First-principles data

Q: What does MACE-MPA-0 (machine-learned potential) give for Zn₄AgNi₃(010) surface (Cmmm, orthorhombic) (film thickness 18.0 Å)?
A: The surface energy is 1.57 J/m².

Q: What does DFT (r2SCAN) give for a neutral H interstitial in NaReO4 (C2/c) (24-atom cell, from the pure elements) (remark: doubtful)?
A: The defect formation energy is 0.81 eV.

Q: What does SCAN give for F substituting for O (next to 1 W) in WMoO6 (P4mm) (1 in 24) (remark: doubtful: it includes the strain energy of another functional's geometry)?
A: The substitution energy is -1.21 eV.

Task: estimate the LDA+U result for a sheet of NiMnCl₄.
Answer: largest spin moment on one atom 4.563 μB

Q: What does SCAN give for a sheet of I-copper tungsten sulfide (1-layer)?
A: The ionization potential is 5.89 eV.

Q: What does MS2 give for the (11-20) surface of Li2TaNbO6 (R-3) (10.4 Å film) (remark: doubtful: it includes the strain energy of another functional's geometry)?
A: The surface energy is 1.04 J/m².

Task: estimate the DFT-PBEsol result for GeSiO₄(100) surface (C2/m, monoclinic) (film thickness 4.4 Å).
Answer: mean distance to the nearest neighbour 1.749 Å, distance between the film's outermost nuclei 3.219 Å and shortest distance between two atoms 1.658 Å

Q: What does PBEsol+D3(BJ) give for a Ga atom occupying a Ge lattice site (site 1 of 3) in Ge₃Si₃N₈ (Cc, monoclinic) (site fraction 1/6) (remark: doubtful: it includes the strain energy of another functional's geometry)?
A: The substitution energy is 1.27 eV.

Q: What does DFT (r2SCAN) give for C substituting for N in Ga2NAs (R3m) (1 in 7)?
A: The density of states within about 0.4 eV of the Fermi level is 0.110 states/eV per atom.

Q: What does LAK give for TiO₂ (titanium(IV) oxide) (Pnma, orthorhombic) (remark: doubtful: it includes the strain energy of another functional's geometry)?
A: The energy of formation is -3.34 eV per atom.
When TiO2 (P42/mnm) is measured, the formation enthalpy is -943.9 kJ/mol (298 K, CODATA review of thermochemical data).

Task: estimate the DFT-PBE result for WSiC₂(11-20) surface (P3m1, trigonal) (film thickness 4.7 Å).
Answer: density of states within about 0.2 eV of the Fermi level 0.433 states/eV per atom

Task: estimate the DFT-PBE result for FeB-type hafnium monosilicide(010) surface (film thickness 5.7 Å).
Answer: mean distance to the nearest neighbour 2.542 Å, distance between the film's outermost nuclei 4.011 Å and shortest distance between two atoms 2.429 Å

Task: estimate the WC result for a (111) film of Fe (elemental iron) (approximately 8 Å thick, with Ru on the outermost Fe sites).
Answer: net moment 0.03 μB per atom

Task: estimate the DFT (r2SCAN) result for the (010) surface of LiBO2 (P21/c) (8.7 Å film).
Answer: electron affinity 0.74 eV

Q: What does PBE+D3(BJ) give for a sheet of MoSeTe (R3m) (1 layer) (remark: doubtful)?
A: The ionization potential is 5.47 eV.

Task: estimate the DFT-PBE result for HfRuSr₂O₆ (I4/m, tetragonal).
Answer: largest spin moment on one atom 1.338 μB

Q: What does DFT (LDA) give for the (11-20) facet of TiO (titanium(II) oxide) (P-6m2, hexagonal) (film thickness 8.4 Å)?
A: The work function is 3.48 eV.
In the lab, TiO (phase not stated) shows a work function of 4.7 eV (photoemission spectroscopy).

Q: What does GFN1-xTB (tight binding) give for SnSiGe2 (P-4m2)?
A: The bulk modulus is 72 GPa.

Q: What does MACE-MPA-0 (machine-learned potential) give for AuCoTi₂Ge₂(100) surface (Pmn2₁, orthorhombic) (film thickness 7.6 Å)?
A: The surface energy is 1.52 J/m².

Task: estimate the DFT (r2SCAN) result for a neutral As vacancy in LaOs4As12 (Im-3) (34-atom cell).
Answer: mean outward shift of the defect site's first shell of neighbours 0.138 Å and largest shift of a host atom 0.229 Å

Q: What does DFT-PBEsol give for the (110) surface of TaNbC2 (P4/mmm) (4.5 Å film)?
A: The density of states within about 0.2 eV of the Fermi level is 0.391 states/eV per atom.

Task: estimate the MACE-MPA-0 (machine-learned potential) result for Mo₂W₃Si₁₀ (Fmmm, orthorhombic) (remark: without LO-TO splitting).
Answer: top optical phonon 395 cm⁻¹

Q: What does DFT-PBEsol give for a (001) film of Ag (metallic silver) (approximately 8 Å thick, with Pd on the outermost Ag sites) (remark: doubtful)?
A: The density of states within about 0.2 eV of the Fermi level is 0.558 states/eV per atom.

Q: What does AM05 give for O substituting for C (site 1 of 2) in HfTa2C3 (C2/m) (1 in 15) (remark: doubtful: it includes the strain energy of another functional's geometry)?
A: The substitution energy is -2.77 eV.